First-principles data

tetragonal Ca2ZnSi2O7 in P-421m by r²SCAN => atomic volume 12.7 A^3/atom; vs observed: volume 12.80 Å³/atom (diffraction)
tetragonal EuGd2S4 in I-42d by r²SCAN => atomic volume 21.9 A^3/atom
rhombohedral Sr3Mo2O9 in R-3c by r²SCAN => atomic volume 13.2 A^3/atom
Mg2Sc3CrS8 in R-3m by r²SCAN => atomic volume 20.9 A^3/atom
cubic Ge3Sb4O12 in I-43d by HSEsol => atomic volume 15.0 A^3/atom
stillwellite-type BaBPO5 by PBE0 => atomic volume 12.9 A^3/atom; vs observed: volume 12.92 Å³/atom (diffraction)
rhombohedral YSb3Te6 in R3m by r2SCAN+rVV10 => atomic volume 33.1 A^3/atom
Ag2ZnSnTeS3 in P1 by HSE06 => atomic volume 25.4 A^3/atom
tetragonal Hg4BeSe5 in I-4 by r2SCAN+rVV10 => atomic volume 26.0 A^3/atom
orthorhombic Sr2MgSb2 in Cmc21 by HSEsol => atomic volume 33.1 A^3/atom
tetragonal AgCd2InS4 in I-42m by r2SCAN+rVV10 => atomic volume 24.6 A^3/atom
φ-Mn3Al10 by r²SCAN => atomic volume 14.8 A^3/atom
BaAg2GeS4 in I222, no spin by r²SCAN => atomic volume 23.9 A^3/atom; vs observed: BaAg2GeS4 (I-42m): volume 23.36 Å³/atom (diffraction)
monoclinic LiSr2ReN4 in P21/m by r2SCAN+rVV10 => atomic volume 14.7 A^3/atom
trigonal Fe7Co2 in P-3m1 by r²SCAN => atomic volume 11.4 A^3/atom
LaMg8Al4 in I4/mmm by r²SCAN => atomic volume 21.5 A^3/atom
tetragonal WMo2O6 in P42/mnm by HSE06 => atomic volume 11.5 A^3/atom
monoclinic Li4Co3Ti3Nb2O16 in Cm by r2SCAN+U => atomic volume 10.6 A^3/atom
trigonal HfNb2C3 in P-3m1 by r²SCAN => atomic volume 11.6 A^3/atom
CdGaON in Pmn21 by r²SCAN => atomic volume 13.4 A^3/atom
wurtzite GaAs by r2SCAN+rVV10 => atomic volume 22.5 A^3/atom; vs observed: GaAs (F-43m): volume 22.59 Å³/atom (diffraction)
MoNi3 in Pmmn by PBEsol => atomic volume 11.4 A^3/atom; vs observed: volume 11.90 Å³/atom (diffraction)
rhombohedral Ba4SrO5 in R-3m by r²SCAN => atomic volume 20.4 A^3/atom
eta-carbide-type Zr4Pd2O by PBEsol => atomic volume 17.0 A^3/atom; vs observed: volume 17.24 Å³/atom (diffraction)